DFT results

CrSBr in Pmmn by rev-vdW-DF2 -> lowest optical phonon at the zone centre (negative if imaginary) 67.28 cm⁻¹
RuBC in P-6m2 by MACE-MPA-0 (machine-learned potential) (remark: doubtful: it relaxed to a cell whose proportions differ from the given one's by over 8%) -> formation energy 0.4 eV/atom
CdZnS2 in P3m1, P3m1 order with 12% unlike pairs by Stillinger-Weber (force field) -> volume 22 Å³/atom
MnZrO3 in R3c by r²SCAN (remark: doubtful) -> mean electron effective mass 2.06 m_e
NbMo2 in Fmmm by r²SCAN -> density of states within about 0.2 eV of the Fermi level 0.512 states/eV per atom, mean Fermi velocity 7.869 10⁵ m/s
Bi6Te5Se in P3m1, -2% biaxial strain in the (0001) plane by PET-OMAD-S+D3(BJ) (machine-learned potential) -> volume 30 Å³/atom
B2PN in P-4m2, -2.4% biaxial strain in the (001) plane by GGA-PBEsol -> lattice constant a 2.817 Å, lattice constant c 4.181 Å, density 3.334 g/cm³, mean distance to the nearest neighbour 1.704 Å, shortest distance from N to its first shell of neighbours 1.647 Å, longest distance from N to its first shell of neighbours 1.647 Å
LiCo6In3Sb3 in P-6m2 by GGA-PBE -> density of states within about 0.4 eV of the Fermi level 0.823 states/eV per atom
PtTaRu2 in Fm-3m by GGA-PBE -> density of states within about 0.2 eV of the Fermi level 1.361 states/eV per atom, mean Fermi velocity 2.883 10⁵ m/s, Drude plasma energy (mean over directions) 5.002 eV, resistivity times mean free path, ρλ (mean over directions) 7.747 10⁻¹⁶ Ω m²
Sc2GaAl3N6 in Cm by MACE-MPA-0+D3(BJ) (machine-learned potential) -> shear modulus (Hill average) 71.84 GPa, Young's modulus (Hill average) 188.2 GPa, Poisson's ratio (Hill average) 0.310, longitudinal speed of sound in a polycrystal 8.248 km/s, transverse speed of sound in a polycrystal 4.330 km/s, elastic Debye temperature 634.7 K
cubic BAs by GFN1-xTB (tight binding) -> volume 13 Å³/atom; vs observed: volume 13.63 Å³/atom (diffraction)
In2AsP in P-4m2 by WC (remark: doubtful: the gap is so narrow that the bands may be crossed or inverted) -> computed smallest direct gap 0.054 eV
Sn5Si3 in P3m1, at 2 GPa by GGA-PBE -> density of states within about 0.2 eV of the Fermi level 0.480 states/eV per atom
WSeTe, two-dimensional crystal by HSE -> ionization energy 5.1 eV
Bi4AsO4Br in C2/m by MACE-MPA-0 (machine-learned potential) -> formation energy -1.0 eV/atom
W2MoO9 in Cmmm, at 10 GPa by GGA-PBE (remark: doubtful) -> hole mass (harmonic mean over directions) 1.934 m_e